First-principles data

ScSb3Se6 [R-3m], -1% biaxial strain in the (0001) plane; rev-vdW-DF2; volume 26.2 Å³/atom
C3H5N9 [P-1, #2], -3% biaxial strain in the (001) plane; evGW0@r²SCAN; computed direct band gap 6.922 eV
Ti4W5 [P-3m1, #164], +2% biaxial strain in the (10-10) plane; r²SCAN+SOC; average DOS within approximately ±0.2 eV of the Fermi level 1.301 states/eV per atom; strain energy 10.83 meV per atom; average of the two in-plane principal stresses (tension taken as positive) 4.861 GPa
C8H7ClO2Ru [P-1], at 2 GPa; rVV10 (remark: doubtful); directionally averaged hole effective mass (harmonic mean) 3.826 m_e
Ag2AsBiSe4 [Imma, #74]; DFT (PBEsol); heat of formation -0.15 eV per atom
Fe4GaIn3Mn8 [Pm-3m, #221]; r2SCAN meta-GGA; average DOS within approximately ±0.4 eV of the Fermi level 0.869 states/eV per atom; electron spin polarization in an energy window around EF -49.15 %; max. atomic spin moment ms 3.552 μB
Al2C2Cr3Zr [P3m1, #156]; PET-OMat-S (machine-learned potential); elastic constant C44 115.1 GPa; ν_VRH 0.213; longitudinal acoustic velocity (polycrystalline average) 7.028 km s⁻¹; vt (polycrystal) 4.246 km s⁻¹; Debye temperature from elastic wave velocities 600.2 K
CdCu4Zr [F-43m, #216]; HSE06 hybrid DFT; heat of formation -0.15 eV per atom
CaYAg2Sn2 [P-3m1]; SOGGA; average DOS within approximately ±0.2 eV of the Fermi level 0.427 states/eV per atom
Hf4Ru3Zn [P4/mmm, #123]; HSE06 hybrid DFT; average DOS within approximately ±0.2 eV of the Fermi level 0.146 states/eV per atom
Co4FeNi8 [C2/m, #12], at 8 GPa; DFT (PBEsol); net spin moment 1.08 μ_B/atom
BrC6Cl4NO [P2_1, #4]; rVV10; heat of formation -0.04 eV per atom
BaMgF4 [Cmcm], +3% uniaxial strain along [010], other dimensions held; TM; computed direct band gap 6.803 eV [experiment: unstrained BaMgF4 (Cmc21): optical gap 9.5 eV (absorption onset from transmission and excitation spectra)]
CoMgSn [P4/nmm, #129], on the lattice of MgCoGe; WC; average DOS within approximately ±0.2 eV of the Fermi level 0.460 states/eV per atom
As2In3Sb [Immm, #71], +3% biaxial strain in the (001) plane; HSE06 hybrid DFT; volume 25.3 Å³/atom
C8H8O2Te2 [P-1, #2], -1% biaxial strain in the (001) plane; HSE06+D3; longest center-to-vertex distance in the Te coordination polyhedron 2.121 angstrom
Cu2HfSe5Sr2 [C2/m, #12]; PET-OMat-S (machine-learned potential); Hill shear modulus 23.99 GPa; Young's modulus (Voigt–Reuss–Hill average) 61.38 GPa; ν_VRH 0.279; longitudinal acoustic velocity (polycrystalline average) 3.569 km s⁻¹; vt (polycrystal) 1.975 km s⁻¹; Debye temperature from elastic wave velocities 228.2 K
Ta2RhAuCo2Cd2 [P-4m2], +2% biaxial strain in the (110) plane; PET-OMat-S (machine-learned potential); strain energy 9.955 meV per atom; average of the two in-plane principal stresses (tension taken as positive) 4.949 GPa
Al5Pd2Pt [I4/mmm, #139]; PET-OMat-S (machine-learned potential); Hill shear modulus 46.96 GPa; Young's modulus (Voigt–Reuss–Hill average) 125.7 GPa; elastic constant C11 199.6 GPa; elastic constant C12 92.39 GPa; elastic constant C13 102.7 GPa; elastic constant C33 173.9 GPa
CaZnCdSeO6 [R3], on the lattice of CaZnCdTeO6; HSE06 hybrid DFT; mean nearest-neighbour (NN) spacing 1.947 angstrom; average distance from the Se site to its 6 nearest neighbors 1.828 angstrom
Pt2Si2Sn [P6_3/mmc, #194]; r2SCAN meta-GGA; cell length a 4.057 angstrom; cell parameter along the c axis 12.37 angstrom; calculated density 10.64 g/cm³; mean nearest-neighbour (NN) spacing 2.472 angstrom
ordered PuSe0.25S0.75 [Pm-3m, #221], +2.4% biaxial strain in the (001) plane; HSEsol; max. atomic spin moment ms 5.161 μB
LaO6PtSb [P312, #149], -2.4% biaxial strain in the (10-10) plane; SevenNet-l3i5 (machine-learned potential); strain energy 8.401 meV per atom; average of the two in-plane principal stresses (tension taken as positive) -3.894 GPa
Mn2CrGaO6 [R3]; r2SCAN meta-GGA; max. atomic spin moment ms 4.241 μB; 50th-percentile optical transition energy 0.920 eV
Mo7Co [R-3m]; DFT (PBEsol) (remark: not the ground state); heat of formation 0.10 eV per atom
AsKSeTe [R3m, #160]; DFT-LDA (remark: doubtful); directionally averaged hole effective mass (harmonic mean) 0.915 m_e
Ge6Ni7Zr4 [Im-3m, #229]; DFT (PBEsol); average DOS within approximately ±0.4 eV of the Fermi level 0.767 states/eV per atom
Cu2Se4SnSr [I-42m, #121]; PET-MAD-S 1.6 (machine-learned potential); elastic constant C44 11.42 GPa; ν_VRH 0.419; longitudinal acoustic velocity (polycrystalline average) 2.789 km s⁻¹; vt (polycrystal) 1.040 km s⁻¹; Debye temperature from elastic wave velocities 119.6 K
C20H10F8O4 [P-1, #2]; DD-PBE0; computed direct band gap 4.973 eV
S2TeY2 [I4/mmm, #139]; MACE-MPA-0 (machine-learned potential); volume 27.7 Å³/atom
As2Ru2Sc [I4/mmm, #139]; OFR2; heat of formation -0.56 eV per atom
CoCuPdPt [F-43m, #216]; AM05; average DOS within approximately ±0.2 eV of the Fermi level 1.518 states/eV per atom; average vF 1.729 10⁵ m/s; electron spin polarization in an energy window around EF -86.07 %; max. atomic spin moment ms 2.001 μB